First-principles data

monoclinic dilithium cuprate (Li$_{2}$CuO$_{2}$) [#12], magnesium-on-lithium substitution (Mg$_{\mathrm{Li}}$), 1 in every 12 substituted by PBEsol+U (remark: doubtful: the moment doesn't fit the electron count, so bands are partly filled on this k-mesh) → net spin moment of the cell 4.36 μB, largest spin moment on one atom 0.576 μB
tetragonal Nb$_{4}$NiAs [#124], (101) facet, 5.8 Å slab by r2SCAN → mean distance to the nearest neighbour 2.541 Å, distance between the film's outermost nuclei 4.769 Å, shortest distance between two atoms 2.381 Å
monoclinic Mg$_{2}$Zn$_{3}$Al$_{2}$ [#12], (010) facet, 10.2 Å slab by HSE12 → work function 4.2 eV
monoclinic Be$_{2}$Cd$_{2}$Sn$_{3}$PbAs$_{8}$ [#5] by PET-OMAD-S (machine-learned potential) → energy of formation -0.1 eV/atom
full-Heusler MnCo$_{2}$Ge by PBEsol+DMFT → largest lasting moment of a d shell in the paramagnet 3.402 μB, largest instantaneous moment of a d shell 3.580 μB
ScNi4Ga [F-43m], Au substituting for Ni, 1 in 16 by r2SCAN+rVV10 → substitution energy 0.5 eV
alpha-trizinc divanadate, bismuth-on-vanadium substitution (Bi$_{\mathrm{V}}$), 1 in every 4 substituted by revPBE0 → computed widest gap near the Fermi level 3.487 eV, computed gap between filled and empty levels 3.487 eV; vs lab value: undoped Zn3V2O8 (Cmce): band gap = 2.96 eV (powder, UV-vis absorption edge with integrating sphere)
tetragonal FePdAl$_{2}$ [#123], silicon-on-aluminum substitution (Si$_{\mathrm{Al}}$), 1 in every 16 substituted by PBEsol → substitution energy 0.0 eV
tetragonal Cs$_{2}$GeCl$_{4}$Br$_{2}$ [#139] by HSE06 → energy of formation -1.4 eV/atom
rhombohedral Y$_{2}$GeCl$_{2}$ [#166] by r2SCAN+D3(BJ) → volume 26 Å³/atom
hexagonal Rb$_{2}$Ag$_{2}$SeTe [#187], copper-on-silver substitution (Cu$_{\mathrm{Ag}}$) (next to 3 Te), 1 in every 8 substituted by AM05 (remark: doubtful: it includes the strain energy of another functional's geometry) → substitution energy 0.3 eV
orthorhombic indium(II) bromide (InBr$_{2}$) [#52], (001) facet, 15.5 Å slab by r2SCAN+SOC → electron affinity 3.8 eV
monoclinic Co$_{2}$PtNi$_{3}$ [#12], neutral missing platinum atom (v$_{\mathrm{Pt}}$), 36-atom supercell, referenced to the pure elements by MACE-MPA-0 (machine-learned potential) → defect formation energy 2.0 eV
tetragonal V$_{2}$CrCo [#123] by PBEsol+DMFT → largest lasting moment of a d shell in the paramagnet 0.466 μB, largest instantaneous moment of a d shell 1.891 μB, mass enhancement of the quasiparticles 1.517
orthorhombic Au$_{3}$In$_{2}$Sb [#63], (010) facet, 11.1 Å slab by HSE06 (remark: doubtful) → density of states within about 0.2 eV of the Fermi level 0.390 states/eV per atom
tetragonal La$_{4}$HfAs$_{5}$ [#79], tin-on-arsenic substitution (Sn$_{\mathrm{As}}$) (next to 2 Hf and 4 La), 1 in every 15 substituted by vdW-DF-C09 (remark: doubtful: it includes the strain energy of another functional's geometry) → substitution energy 1.8 eV